First-principles data

CdAuCs<sub>2</sub>O(010) surface (P2<sub>1</sub>/m, No. 11), 4.9 Å film by HSEsol → theoretical electronic band gap 1.54 eV
LaCaBaN<sub>2</sub> (P2/m, No. 10) by vdW-DF2 → theoretical electronic band gap 0.00 eV
GaAl<sub>7</sub>N<sub>4</sub>P<sub>4</sub> (P1, No. 1) by r2SCAN meta-GGA → theoretical electronic band gap 0.57 eV
BiGaCdTe (R3m, No. 160) by HSE06 hybrid DFT → theoretical electronic band gap 0.00 eV
CuAlSSe (Ama2) by HSE06 hybrid DFT → theoretical electronic band gap 1.29 eV
Nb<sub>3</sub>TaS<sub>8</sub> (Imm2, No. 44) by rev-vdW-DF2 → theoretical electronic band gap 0.00 eV
W<sub>5</sub>As<sub>4</sub>, film with its surfaces parallel to the (110) planes, about 14 Å thick, with Sb for the outermost As by HSE06 hybrid DFT → theoretical electronic band gap 0.00 eV
Ca2Pb (Pnma) by DFT (PBEsol) → theoretical electronic band gap 0.00 eV; vs expt.: band gap 0.46 eV (temperature dependence of resistivity)